{"compound": "Ga2Al2P3As", "space_group": "Amm2", "method": "HSE06@PBE", "calculated Eg (direct) [eV]": 2.166}
{"compound": "Ge₃Hf₃N₈", "space_group": "Pm, No. 6", "method": "optB88-vdW", "calculated energy band gap [eV]": 1.44}
{"compound": "Ta₃B₂Si", "space_group": "P3̄m1, No. 164", "method": "PBE", "electronic density of states near the Fermi level (within about 0.2 eV) [states/eV per atom]": 0.380}
{"compound": "thortveitite (Sc₂Si₂O₇)", "space_group": "C2/m, No. 12", "system": "-3% equibiaxial strain in (001)", "method": "SevenNet-l3i5 (machine-learned potential)", "energy relative to the unstrained structure [meV per atom]": 15.76, "average in-plane stress (tensile positive) [GPa]": -7.254}
{"compound": "Bi₂Te₃", "space_group": "R3̄m, No. 166", "method": "LDA", "calculated energy band gap [eV]": 0.15, "lab value": "band gap = 0.15 eV (0 K)"}
{"compound": "ordered Mg₀.₅Zn₀.₅O", "space_group": "C2/m, No. 12", "system": "uniaxial ε_[001] = +2%, ε⊥ = 0", "method": "PBEsol", "calculated energy band gap [eV]": 1.99, "lab value": "Mg0.5Zn0.5O (alloy): band gap = 4.5 eV (film, metastable solid solution)"}
{"compound": "B2 LuAu", "space_group": "Pm-3m", "system": "on the lattice of YAu", "method": "PET-MAD-S 1.6 (machine-learned potential)", "polycrystalline shear modulus in the Voigt-Reuss-Hill approximation [GPa]": 27.03, "modulus of elasticity (Hill average) [GPa]": 71.81, "elastic stiffness c11 [GPa]": 109.8, "elastic stiffness c12 [GPa]": 49.65, "elastic stiffness c44 [GPa]": 25.17, "VRH Poisson's ratio": 0.328}
{"compound": "Li₃VO₄", "space_group": "Pnma, No. 62", "system": "uniaxially strained by -3% along [001]", "method": "B3LYP", "calculated Eg (direct) [eV]": 5.787, "lab value": "unstrained Li3VO4 (Pmn21): optical gap = 3.87 eV (single crystal, UV-visible transmission edge)"}
{"compound": "SnI₂", "system": "ultrathin sheet", "method": "MACE-MPA-0 (machine-learned potential)", "E_form [eV/atom]": -0.69}
{"compound": "K₂Si₄O₉", "space_group": "P1̄, No. 2", "system": "uniaxially strained by -0.8% along [100]", "method": "PBEsol", "volume per atom [Å³/atom]": 15.9, "lab value": "unstrained K2Si4O9 (P63/m): volume = 12.00 Å³/atom (diffraction)"}
{"compound": "4H-ZnS", "space_group": "P63mc", "system": "started as P63mc (form 2)", "method": "PBEsol", "polycrystalline shear modulus in the Voigt-Reuss-Hill approximation [GPa]": 34.43, "modulus of elasticity (Hill average) [GPa]": 90.18, "elastic stiffness c11 [GPa]": 128.4, "elastic stiffness c12 [GPa]": 60.32, "elastic stiffness c13 [GPa]": 47.26, "lab value": "ZnS (cubic, F-43m): shear modulus = 33 GPa (293 K, polycrystal average from single-crystal data); ZnS (phase not stated): Young's modulus = 74.5 GPa"}
{"compound": "ordered Sn₀.₁₂₅Si₀.₈₇₅C", "space_group": "P3m1, No. 156", "system": "-0.8% equibiaxial strain in (0001)", "method": "HSE06@PBE", "calculated energy band gap [eV]": 1.64}
{"compound": "Y₂ScGaN₄", "space_group": "R3̄m, No. 166", "system": "uniaxial ε_[11̄00] = -4.5%, ε⊥ = 0", "method": "mBJ", "calculated energy band gap [eV]": 1.41}
{"compound": "GeBiSbTe₄", "space_group": "C2/m, No. 12", "system": "(001) plane strained biaxially by +2%, remaining dimensions unchanged", "method": "PBE", "remark": "doubtful: the average over energy may be far from the value at the Fermi level itself, and can even change the other way", "electronic density of states near the Fermi level (within about 0.4 eV) [states/eV per atom]": 0.432}
{"compound": "WZrS₂Te₂", "space_group": "P6̄m2, No. 187", "method": "r2SCAN+rVV10", "calculated energy band gap [eV]": 0.00}
{"compound": "Co₃Sn₂", "space_group": "R3̄m, No. 166", "system": "+3% equibiaxial strain in (0001)", "method": "PBE", "calculated energy band gap [eV]": 0.00}
{"compound": "Li3Cr2Zn3", "space_group": "P4mm", "system": "+1.5% biaxial strain in the (001) plane", "method": "PBE", "perpendicular strain ε⊥ along the (001) normal [%]": -2.292}
{"compound": "ordered InSe₀.₂₅S₀.₇₅", "space_group": "P3̄m1, No. 164", "system": "(0001) plane strained biaxially by +2%, remaining dimensions unchanged", "method": "r2SCAN+D3(BJ)", "mean NN distance [Å]": 2.573, "minimum first-shell distance around S [Å]": 2.551, "first-shell S bond distance (max.) [Å]": 2.551}
{"compound": "h-WO₃", "space_group": "P6/mmm, No. 191", "method": "r2SCAN", "volume per atom [Å³/atom]": 15.1, "lab value": "volume = 14.99 Å³/atom (diffraction)"}
{"compound": "CuPt-ordered Ga₀.₅Al₀.₅As", "space_group": "R3m, No. 160", "method": "GFN1-xTB (tight binding)", "frequency of the lowest Γ-point optical mode (negative values denote imaginary frequencies) [cm⁻¹]": 43.94}
{"compound": "thortveitite-type Lu₂Si₂O₇", "system": "+1% equibiaxial strain in (001)", "method": "optB88-vdW", "volume per atom [Å³/atom]": 12.8, "lab value": "unstrained Lu2Si2O7 (C2/m): volume = 12.51 Å³/atom (293 K, diffraction)"}
{"compound": "ordered MoS₀.₇₅Se₁.₂₅", "space_group": "Pm, No. 6", "system": "uniaxially strained by +1% along [100]", "method": "PBE+D3(BJ)", "calculated energy band gap [eV]": 0.72}
{"compound": "PrPd2Sb2", "space_group": "I4/mmm", "method": "PBE", "net magnetic moment μ [μ_B/atom]": 0.47}
{"compound": "Ba2ZrTiO6", "space_group": "P4/mmm", "system": "+1.2% shear strain between [100] and [001]", "method": "PBEsol", "electron effective mass [m0]": 0.67}